DFT results

We ran PBEsol on RbKSn2O3 (R-3m, No. 166) (+1% biaxial (0001) strain at constant perpendicular cell length) (remark: without LO-TO splitting) and found that its top zone-centre optical mode is 662 cm^-1. We ran PBE on TiW (Cmmm, No. 65) (+3% biaxial (010) strain at constant perpendicular cell length) (remark: without LO-TO splitting) and found that its top zone-centre optical mode is 195 cm^-1. We ran PET-MAD-S 1.6 (machine-learned potential) on B3NAsSb (P3m1, No. 156) (remark: without LO-TO splitting) and found that its top zone-centre optical mode is 1177 cm^-1. We ran PET-OMAD-S (machine-learned potential) on Ag6GaSb (P-6m2, No. 187) (remark: without LO-TO splitting) and found that its top zone-centre optical mode is 153 cm^-1. We ran RPBE on zinc-blende CdTe (F-43m) (remark: without LO-TO splitting) and found that its top zone-centre optical mode is 127 cm^-1. In the lab, it shows a highest zone-centre phonon of 141 cm⁻¹ (Raman scattering). When CdSrNF (R3m, No. 160) is calculated with SevenNet-0 (machine-learned potential) (remark: doubtful: it relaxed to a cell whose proportions differ from the given one's by over 8%; without LO-TO splitting), the top zone-centre optical mode is 351 cm^-1. We ran PBE on a sheet of hafnium diselenide (+1.6% equibiaxial in-plane strain) (remark: without LO-TO splitting) and found that its top zone-centre optical mode is 216 cm^-1. We ran PBE on TaCu (Cmmm, No. 65) (in the TaAg lattice) (remark: without LO-TO splitting) and found that its top zone-centre optical mode is 110 cm^-1. We ran PBE+D3(BJ) on monoclinic indium monoselenide (C2/m, No. 12) (+2.25% biaxial (010) strain at constant perpendicular cell length) (remark: without LO-TO splitting) and found that its top zone-centre optical mode is 198 cm^-1. Measurements on unstrained InSe (γ (3R), R3m) find a highest zone-centre phonon of 225 cm⁻¹ (single crystal, A1 nonpolar mode, Raman scattering). We ran LDA on 2H-gallium(III) phosphide (remark: without LO-TO splitting) and found that its top zone-centre optical mode is 374 cm^-1. As measured, GaP (F-43m) has a highest zone-centre phonon of 364.2 cm⁻¹ (far-infrared ellipsometry). When ScBi2GaO6 (R-3, No. 148) is calculated with PBEsol (remark: without LO-TO splitting), the top zone-centre optical mode is 666 cm^-1. We ran PET-MAD-S 1.6 (machine-learned potential) on tantalum monocarbide (F-43m, No. 216) (remark: without LO-TO splitting) and found that its top zone-centre optical mode is 639 cm^-1. When CaMgS2 (R-3m, No. 166) is calculated with PBE (remark: doubtful; without LO-TO splitting), the top zone-centre optical mode is 366 cm^-1. We ran MACE-MPA-0 (machine-learned potential) on Pb4Sn2Nb2O13 (Imm2) (remark: without LO-TO splitting) and found that its top zone-centre optical mode is 765 cm^-1. We ran LDA on SnSSe (C2/m, No. 12) (remark: without LO-TO splitting) and found that its top zone-centre optical mode is 305 cm^-1. When TiCo (Pm-3m, No. 221) ((001) biaxial strain, ε = -1.5%) is calculated with PBEsol (remark: without LO-TO splitting), the top zone-centre optical mode is 236 cm^-1. When yttrium scandate (R3c, No. 161) (in the YLuO3 lattice) is calculated with MACE-MPA-0 (machine-learned potential) (remark: without LO-TO splitting), the top zone-centre optical mode is 544 cm^-1. When HfMoTi2O8 (Cmm2, No. 35) is calculated with PET-OMat-S (machine-learned potential) (remark: without LO-TO splitting), the top zone-centre optical mode is 772 cm^-1. We ran PET-OMat-S (machine-learned potential) on Ni4GeSi3 (R3, No. 146) (remark: without LO-TO splitting) and found that its top zone-centre optical mode is 358 cm^-1. When Ni2Mo (P63/mmc, No. 194) is calculated with EAM (force field) (remark: without LO-TO splitting), the top zone-centre optical mode is 394 cm^-1. When SrB12Si (P4/mmm, No. 123) is calculated with SevenNet-l3i5 (machine-learned potential) (remark: without LO-TO splitting), the top zone-centre optical mode is 1231 cm^-1. When Ga2NP (P3m1) (-1.2% uniaxial strain along [0001]) is calculated with PBEsol (remark: without LO-TO splitting), the top zone-centre optical mode is 575 cm^-1. When SnSiO4 (I41md, No. 109) is calculated with SevenNet-l3i5 (machine-learned potential) (remark: without LO-TO splitting), the top zone-centre optical mode is 839 cm^-1. We ran r2SCAN on In2AlGaSb3As (Cm) (remark: without LO-TO splitting) and found that its top zone-centre optical mode is 325 cm^-1. We ran r2SCAN on TiAgAl2 (P4/mmm, No. 123) (6 GPa) (remark: without LO-TO splitting) and found that its top zone-centre optical mode is 370 cm^-1. When YIn2GaN4 (I4/mmm, No. 139) is calculated with PET-OMAD-S (machine-learned potential) (remark: without LO-TO splitting), the top zone-centre optical mode is 577 cm^-1. When AgO4I (I-42m, No. 121) (+1% biaxial (001) strain at constant perpendicular cell length) is calculated with PBE+D3(BJ) (remark: without LO-TO splitting), the top zone-centre optical mode is 763 cm^-1. When CuAl (P-6m2, No. 187) (-0.75% uniaxial deformation along [0001]) is calculated with PBE (remark: without LO-TO splitting), the top zone-centre optical mode is 307 cm^-1. We ran PET-OMAD-S+D3(BJ) (machine-learned potential) on alpha-titanium nitride bromide (+1.5% biaxial (001) strain at constant perpendicular cell length) (remark: without LO-TO splitting) and found that its top zone-centre optical mode is 605 cm^-1. When bismuth chromite (R32, No. 155) (-3% uniaxial deformation along [0001]) is calculated with PET-OMat-S (machine-learned potential) (remark: without LO-TO splitting), the top zone-centre optical mode is 593 cm^-1. When CuAu-I-type Ga2SbAs is calculated with PBEsol (remark: without LO-TO splitting), the top zone-centre optical mode is 240 cm^-1. We ran r2SCAN+D3(BJ) on hexaiododisilane (C2/m, No. 12) (remark: without LO-TO splitting) and found that its top zone-centre optical mode is 500 cm^-1.